Simulation summary

1. tetragonal BaC2 (I4/mmm): LAK volume 23.6 Å³ per atom
2. monoclinic CsH2O4P (P21/m): r2SCAN+D3 bulk modulus 26 GPa
3. BaI4O12Pd (P1): r2SCAN+D4 volume 16.4 Å³ per atom; vs measured: volume 16.60 Å³/atom (293 K, diffraction)
4. Ba2O15P5Rb (Pc): vdW-DF3-opt2 volume 14.9 Å³ per atom; vs measured: volume 14.94 Å³/atom (173 K, diffraction)
5. CdCs2Ge3S8 (P212121), using the r2SCAN-rVV10 relaxed structure: r2SCAN0 calculated band gap 4.33 eV; vs measured: band gap 3.38 eV (orthorhombic)
6. CrB-type HfPt: r2SCAN+rVV10 lattice constant a 3.360 Å, lattice constant b 10.287 Å, lattice constant c 4.271 Å
7. Ni2TiSn (Fm-3m): r2SCAN formation energy -0.42 eV per atom; vs measured: formation enthalpy -187 kJ/mol (298 K, direct reaction calorimetry)
8. hauerite (MnS2): r2SCAN+D4 bulk modulus 68 GPa; vs measured: bulk modulus 76 GPa (hauerite, powder, isothermal, static compression)
9. orthorhombic perovskite O3ScSm: BEEF-vdW formation energy -3.54 eV per atom
10. K2O4W (C2/m): BEEF-vdW, with its ensemble's spread formation energy -2.29 eV per atom; vs measured: formation enthalpy -1581.6 kJ/mol (monoclinic, 298 K)
11. NaV2O4 (C2/c): PBE+U spin moment of V 1.41 μB
12. Ru2Ge3 (P-4c2): HSE06+D3 calculated band gap 0.73 eV; vs measured: band gap 0.34 eV (tetragonal (high-temperature), high-temperature phase, from resistivity, resistivity vs temperature)
13. luberoite (Pt5Se4): PBE formation energy -0.31 eV per atom; vs measured: formation enthalpy -241.67 kJ/mol
14. B1 OSr: BLYP electronic permittivity 3.66; vs measured: electronic permittivity 3.3 (square of refractive index)
15. BiMn2O5 (Pbam): r2SCAN0, Reuss's bound, as under hydrostatic pressure bulk modulus 143 GPa; vs measured: bulk modulus 138 GPa (synchrotron powder XRD in diamond anvil cell)
16. Al2Be3O18Si6 beryl: r2SCAN+rVV10 static dielectric constant 5.2; vs measured: static permittivity 6.75 (beryl)
17. rutile F2Fe: revTPSS spin moment of Fe 3.33 μB; vs measured: ordered moment 4.05 μB (for Fe, at a low temperature)
18. ErSi (Cmcm): BEEF-vdW volume 20.9 Å³ per atom; vs measured: volume 20.52 Å³/atom (diffraction)
19. chalcopyrite ZnSiP2 (I-42d): r2SCAN (remark: of the electrons alone, at long wavelengths) refractive index 3.08, birefringence 0.0148; vs measured: refractive index 3.31 (at 600 nm, in the basal plane, 300 K), size of the birefringence 0.007 (at 2066 nm, 300 K)
20. rock-salt LaS (Fm-3m): vdW-DF3-opt2 formation energy -2.29 eV per atom; vs measured: formation enthalpy -456 kJ/mol (298 K)
21. AlGdO3 perovskite (Pnma): HSEsol electronic permittivity 3.95
22. tetragonal C2Ce: HSE06+D3 spin moment of Ce 0.93 μB; vs measured: ordered moment 1.74 μB (for Ce, at 5 K, by neutron diffraction, on a powder)
23. α-F2HK: revTPSS lattice constant a 5.723 Å, lattice constant c 6.895 Å; vs measured: a = 5.67, c = 6.81 Å (tetragonal)
24. CsCl-type BrTl (Pm-3m): r2SCANh TO phonon at Γ 33.0 cm⁻¹; vs measured: zone-centre TO phonon 43 cm⁻¹ (table mostly at 300 K)
25. cubic perovskite F3KMn (Pm-3m): HSEsol lattice constant a 4.154 Å; vs measured: a = 4.19 Å
26. As2Mn2Sr (P-3m1): MS2 volume 22.6 Å³ per atom
27. CaN2Zn2 (P-3m1): B3LYP volume 12.7 Å³ per atom
28. Ag2I4MoO14 (C2/c), r2SCAN-optimized structure: B3LYP calculated band gap 3.51 eV
29. BiIO4 (Pca21): vdW-DF3-opt2 formation energy -0.91 eV per atom
30. Br5Pb2Rb (I4/mcm): r2SCANh formation energy -1.35 eV per atom
31. 1T-TiSe2 (P-3m1): revPBE+D3 volume 19.7 Å³ per atom; vs measured: volume 21.60 Å³/atom (diffraction)
32. half-Heusler NiSbY: vdW-DF2 formation energy -0.83 eV per atom